DFT results

GGA-PBE gives tetragonal barium manganese arsenide [No. 139] (spin-paired calculation) a lattice constant a of 3.883 Å, a cell length c of 13.28 Å, a density ρ of 6.587 g/cm^3 and a ⟨d_NN⟩ of 2.568 Å. Measurements on BaMn2As2 (tetragonal ThCr2Si2-type, I4/mmm) find a = 4.169, c = 13.473 Å (single crystal, 293 K, single-crystal x-ray diffraction).

PBE+U predicts that tetragonal Ba₃Mn₂O₇ [No. 139] has a lattice constant a of 4.038 Å and a cell length c of 21.13 Å.

GGA-PBEsol gives hexagonal Be₃Na₂S₄ [No. 187] ((0001)-plane biaxial strain: +2.4%) a lattice constant a of 7.124 Å, a cell length c of 4.227 Å, a density ρ of 1.799 g/cm^3, a ⟨d_NN⟩ of 2.240 Å, a shortest S–neighbor distance in the first coordination shell of 2.031 Å and a longest center-to-vertex distance in the S coordination polyhedron of 2.077 Å.

r²SCAN gives monoclinic C₄HfMo₂Ti [No. 12] (uniaxial strain ε = -1% along [010]) a lattice constant a of 10.41 Å, a lattice constant b of 3.063 Å, a cell length c of 5.449 Å, a density ρ of 9.034 g/cm^3, a ⟨d_NN⟩ of 2.151 Å and a shortest C–neighbor distance in the first coordination shell of 2.116 Å.

GGA-PBEsol gives monoclinic Co₂GeNi₂Si₃ [No. 6] ((100)-plane biaxial strain: -4.5%) a lattice constant a of 5.481 Å, a lattice constant b of 3.013 Å, a cell length c of 5.528 Å, a density ρ of 7.135 g/cm^3, a ⟨d_NN⟩ of 2.260 Å and a shortest Si–neighbor distance in the first coordination shell of 2.233 Å.

GGA-PBE gives rhombohedral barium metatitanate [No. 160] ((0001)-plane biaxial strain: -1.5%) a lattice constant a of 5.662 Å, a cell length c of 7.126 Å, a density ρ of 5.871 g/cm^3, a ⟨d_NN⟩ of 2.060 Å, a shortest O–neighbor distance in the first coordination shell of 1.876 Å and a longest center-to-vertex distance in the O coordination polyhedron of 1.876 Å. Measurements on unstrained BaTiO3 (R3m) find a = 5.654, c = 6.953 Å (diffraction). Measurements on unstrained BaTiO3 (perovskite, P4mm) find a density of 6.02 g/cm³.

GGA-PBE gives orthorhombic Cu₄In₃Sn [No. 25] (uniaxial strain ε = -2% along [100]) a lattice constant a of 3.486 Å, a lattice constant b of 4.190 Å, a cell length c of 9.994 Å, a density ρ of 8.160 g/cm^3, a ⟨d_NN⟩ of 2.667 Å and a shortest Sn–neighbor distance in the first coordination shell of 2.768 Å.

GGA-PBE gives monoclinic BeGa₂O₄ [No. 11] ((001)-plane biaxial strain: +3.6%) a lattice constant a of 8.120 Å, a lattice constant b of 3.150 Å, a cell length c of 7.702 Å, a density ρ of 4.187 g/cm^3, a ⟨d_NN⟩ of 1.764 Å and a shortest Ga–neighbor distance in the first coordination shell of 1.835 Å.

GGA-PBE gives tetragonal HfO₈Zr₃ [No. 115] a lattice constant a of 3.610 Å, a cell length c of 10.51 Å, a density ρ of 7.034 g/cm^3, a ⟨d_NN⟩ of 2.074 Å, a shortest Zr–neighbor distance in the first coordination shell of 2.073 Å and a longest center-to-vertex distance in the Zr coordination polyhedron of 2.075 Å.

r²SCAN predicts that hexagonal HfOsSi [No. 189] (uniaxial strain ε = +2.4% along [11-20]) has a lattice constant a of 6.623 Å, a cell length c of 3.681 Å, a density ρ of 13.95 g/cm^3, a ⟨d_NN⟩ of 2.567 Å, a shortest Si–neighbor distance in the first coordination shell of 2.461 Å and a longest center-to-vertex distance in the Si coordination polyhedron of 2.774 Å.

LDA predicts that LiCa2LaTi4O12 [I4/mmm] (at 4 GPa) has a lattice constant a of 5.363 Å, a cell length c of 15.18 Å, a density ρ of 4.636 g/cm^3 and a ⟨d_NN⟩ of 2.046 Å.

GGA-PBEsol predicts that rhombohedral P₂RuZn [No. 160] ((0001)-plane biaxial strain: +2.4%) has a lattice constant a of 3.811 Å, a cell length c of 17.94 Å, a density ρ of 5.042 g/cm^3, a ⟨d_NN⟩ of 2.266 Å, a shortest Zn–neighbor distance in the first coordination shell of 2.334 Å and a longest center-to-vertex distance in the Zn coordination polyhedron of 2.414 Å.

GGA-PBEsol gives CuAu-ordered GaAlN2 [P-4m2] (-3% uniaxial strain along [001]) a lattice constant a of 3.177 Å, a cell length c of 4.292 Å, a density ρ of 4.782 g/cm^3, a ⟨d_NN⟩ of 1.904 Å, a shortest N–neighbor distance in the first coordination shell of 1.890 Å and a longest center-to-vertex distance in the N coordination polyhedron of 1.944 Å.

GGA-PBEsol gives monoclinic CdHg₂Te₃ [No. 5] a lattice constant a of 7.773 Å, a lattice constant b of 4.527 Å, a cell length c of 10.20 Å, a density ρ of 8.296 g/cm^3, a ⟨d_NN⟩ of 2.744 Å and an interaxial angle β in the conventional cell of 91.98 °.

GGA-PBEsol predicts that tetragonal SrZrO3 [I4/mcm] has a lattice constant a of 5.744 Å, a cell length c of 8.332 Å, a density ρ of 5.481 g/cm^3, a ⟨d_NN⟩ of 2.187 Å, a shortest Sr–neighbor distance in the first coordination shell of 2.593 Å and a longest center-to-vertex distance in the Sr coordination polyhedron of 2.872 Å. Experiment gives SrZrO3 (I4/mcm) a = 5.85, c = 8.295 Å (tetragonal, high-temperature form, above 900 C) and a density of 5.3 g/cm³ (tetragonal perovskite, 1173 K, theoretical density).

r²SCAN predicts that trigonal IrRu₆ [No. 164] has a lattice constant a of 2.711 Å, a cell length c of 30.04 Å, a density ρ of 13.87 g/cm^3, a ⟨d_NN⟩ of 2.642 Å, a shortest Ru–neighbor distance in the first coordination shell of 2.612 Å and a longest center-to-vertex distance in the Ru coordination polyhedron of 2.711 Å.